Calculated properties

According to HSE06, cubic O3SrTi (space group Pm-3m) (under biaxial strain of +1.5% in the (001) plane) has a computed smallest direct gap of 3.637 eV. When unstrained O3SrTi (cubic perovskite, Pm-3m) is measured, the smallest direct gap is 3.77 eV (single crystal, 300 K, spectroscopic ellipsometry).

According to r²SCAN+rVV10, In3GaPSb3 (space group Pmm2) (+2.4% uniaxial strain along [001]) has an energy relative to the unstrained cell of 2.254 meV/atom and a uniaxial stress, positive in tension of 1.054 GPa.